compound & symmetry & system & theory & average volume per atom [Å³ per atom] & lab value \\
\hline
trigonal NbMoSe$_2$S$_2$ & P3m1, #156 & P3m1 configuration, 40% heteroatomic pairs & LDA & 18.7 & - \\
trigonal ordered In$_{0.5}$Ga$_{0.5}$N & P3m1, #156 & -1.5% (0001) biaxial strain & LDA & 12.8 & - \\
RbMo2NiO7 & #13 & - & PBE+U & 14.3 & - \\
TiSn2SiO8 & Cmm2 & - & MACE-MPA-0 (machine-learned potential) & 10.8 & - \\
CoNi3Si8 & Pmmm & at 10 GPa & LDA & 11.8 & - \\
HgZnTe2 & P3m1 & - & Stillinger-Weber (force field) & 30.9 & - \\
hexagonal GePbC$_2$ & P$\bar{6}$m2, #187 & - & r²SCAN+rVV10 & 17.7 & - \\
monoclinic BaGa$_2$As$_2$ & P2$_1$/c, #14 & at a pressure of 1.5 GPa & PET-OMAD-S (machine-learned potential) & 24.3 & BaGa2As2 (P21/c) at ambient pressure: volume 25.62 Å³/atom (200 K, diffraction) \\
cubic ordered Al$_{0.25}$Ga$_{0.75}$P & P$\bar{4}$3m, #215 & +3% (001) biaxial strain & PET-OMAD-S (machine-learned potential) & 20.8 & - \\
tetragonal YSc$_2$InN$_4$ & I4/mmm, #139 & - & MACE-MPA-0 (machine-learned potential) & 12.7 & - \\
monoclinic CaAgZn & C2/m, #12 & - & WC & 21.1 & - \\
HfSiO4 & P2 & - & GGA-PBEsol & 18.6 & HfSiO4 (I41/amd): volume 10.73 Å³/atom (diffraction) \\
wurtzite LiF & - & - & GGA-PBE & 10.3 & LiF (Fm-3m): volume 8.17 Å³/atom (diffraction) \\
Mo2WHfN4 & P3m1 & external pressure of 7.5 GPa & MACE-MPA-0 (machine-learned potential) & 10.3 & - \\
CaPbF4 & R-3m & -2% biaxial strain in the (0001) plane & WC & 14.8 & - \\
sillimanite (Al$_2$SiO$_5$) & - & +1.6% (100) biaxial strain & rigid-ion Morse (force field) & 10.2 & unstrained Al2SiO5 (Pnma): volume 10.35 Å³/atom (diffraction) \\